Co7Mn [Fm-3m] by DFT-HSE06 -> theoretical band gap 0.00 eV
Sr3Ba3Te2Se4 [C2] by DFT-PBEsol -> bulk modulus B 39 GPa
CoMnSrP2 [I-4m2] by DFT-r2SCAN -> C33 102.6 GPa, C44 51.02 GPa, VRH Poisson's ratio 0.242, aggregate compressional wave velocity VP 5.789 km s⁻¹, isotropic aggregate VS 3.379 km s⁻¹, θD from elastic constants 438.0 K
Na4CaSb2 [R-3m] by MS-PBEl -> harmonic mean of the directional hole effective masses 0.513 mₑ
CsTlIn2Br4 [P2/m] by DFT-r2SCAN -> lowest q = 0 optical phonon frequency ν_opt (minus sign if imaginary) -41.04 1/cm, one-third of the trace of the high-frequency dielectric tensor 4.134, long-wavelength index of refraction (isotropic average) 2.033
InBPAs [Pmm2] by DFT-PBEsol -> E_f 0.13 eV per atom
Mg5SeTe4 [I-4m2], (001) biaxial strain, ε = -3% by SCAN -> atomic volume 31.2 Å³ per atom
spinel Ni2GeO4 by DFT-HSE06 -> unit-cell edge length a 8.230 Å, ρ 6.054 g/cc, avg. NN distance rNN 1.857 Å, shortest Ni nearest-neighbour distance 2.061 Å, first-shell Ni bond distance (max.) 2.061 Å; vs experiment: a = 8.221 Å (spinel)
CsAuF6 [R-3], -1% biaxial strain in the (10-10) plane by DFT-HSE06 -> theoretical smallest valence-to-conduction band gap at the same k-point 4.525 eV
TiSi5C6 [P3m1] by PET-MAD-S 1.6 (machine-learned potential) -> lowest q = 0 optical phonon frequency ν_opt (minus sign if imaginary) 106.2 1/cm
InCuNb4 [I422] by r²SCAN-L -> atomic volume 18.0 Å³ per atom
NiRu3Mo2 [P-6m2], shear strain of +4.5% between the [11-20] and [1-100] directions by SevenNet-l3i5 (machine-learned potential) -> E(ε) − E(0) 3.227 meV atom⁻¹, τ_shear 1.659 GPa
SnRe3Ge2 [P6/mmm] by LDA (VWN) (remark: doubtful) -> near-Fermi-level density of states (DOS, window half-width ≈ 0.2 eV) 0.869 states/eV per atom
InBNP [R3m], at 10 GPa by PET-OMAD-S (machine-learned potential) -> atomic volume 12.9 Å³ per atom
Y2SiS [R-3m] by PET-OMAD-S (machine-learned potential) -> C44 68.98 GPa, VRH Poisson's ratio 0.244, aggregate compressional wave velocity VP 5.490 km s⁻¹, isotropic aggregate VS 3.194 km s⁻¹, θD from elastic constants 374.6 K
HgMnCl2 [C2/m] by DFT-PBEsol (remark: doubtful) -> electron effective mass 2.04 mₑ
Hf2Te [I4/mmm] by AM05 -> near-Fermi-level density of states (DOS, window half-width ≈ 0.2 eV) 0.726 states/eV per atom, average electron speed at the Fermi level 4.816 10⁵ m/s
CuSr [R-3m] by PBEsol+D3(BJ) -> near-Fermi-level density of states (DOS, window half-width ≈ 0.2 eV) 0.565 states/eV per atom, average electron speed at the Fermi level 4.581 10⁵ m/s
AuNb3 [Pm-3n], (111) biaxial strain, ε = -1.5% by DFT (LDA) -> atomic volume 17.0 Å³ per atom; vs experiment: unstrained AuNb3 (Pm-3n): volume 17.73 Å³/atom (diffraction)
Rh6LiSi4 [P-6m2] by DFT-PBEsol (remark: without LO-TO splitting) -> highest-frequency Γ mode without LO–TO splitting 423 1/cm
BiLi2NaCl6 [R3], at the lattice parameters of NaLi2BiBr6 by rSCAN -> theoretical band gap 4.38 eV
MnLaSbO6 [P312] by DFT (LDA) -> theoretical band gap 1.51 eV
Ni2Mo [Cmcm] by DFT-HSE06 (remark: doubtful: it includes the strain energy of another functional's geometry) -> E_f 0.06 eV per atom
GaZn2SrGe [Fmm2] by DFT-HSE06 -> theoretical band gap 0.00 eV
ZrAg2In [P4mm] by PET-OMAD-S (machine-learned potential) (remark: without LO-TO splitting) -> highest-frequency Γ mode without LO–TO splitting 180 1/cm
Ga2In2P3As [Cmm2] by PET-OMAD-S (machine-learned potential) -> isotropic shear modulus μ (Hill approximation) 33.14 GPa, E_Hill 85.41 GPa, VRH Poisson's ratio 0.289, HV (empirical estimate) 5.004 GPa, aggregate compressional wave velocity VP 4.831 km s⁻¹, isotropic aggregate VS 2.633 km s⁻¹
WNb6Pd [I4/mmm] by r²SCAN+rVV10 -> atomic volume 17.2 Å³ per atom
Zn3HgBeS3Te2 [Cm] by MACE-MPA-0+D3(BJ) (machine-learned potential) (remark: without LO-TO splitting) -> highest-frequency Γ mode without LO–TO splitting 484 1/cm
BiSnCaBa [Pmmm] by DFT-r2SCAN -> near-Fermi-level density of states (DOS, window half-width ≈ 0.4 eV) 0.470 states/eV per atom, maximum zone-centre phonon frequency ω_max of the modelled cell 143.7 1/cm
Sc2PN [P4/mmm], at 4.5 gigapascals by HSE12 -> atomic volume 14.7 Å³ per atom
MoSnS2Se2 [P-6m2] by r²SCAN+rVV10 -> lowest q = 0 optical phonon frequency ν_opt (minus sign if imaginary) -47.78 1/cm
Al5CuO8 [F-43m] by DFT-r2SCAN -> electron effective mass 0.39 mₑ